Simulation summary

In the lab, unstrained RuGe (B20 cubic, P213) shows a band gap of 0.15 eV (ceramic, electrical resistivity). Within HSE06, B20 RuGe in P213 (+1% biaxial strain in the (111) plane) (remark: doubtful: the step to a band edge, which was taken from another method's bands, may not hold here) is found to have a computed minimum direct band gap of 0.680 eV.
double perovskite Cs₂AgInF₆ was studied in HSE06, where its computed minimum direct band gap equals 4.107 eV.
monoclinic Ge₂Sb₂S₅ in No. 8 was studied in r²SCAN, where its computed minimum direct band gap equals 0.388 eV.
In experiments on LiCl (Fm-3m), the band gap is 9.4 eV. wurtzite lithium chloride was studied in r²SCAN, where its computed minimum direct band gap equals 6.650 eV.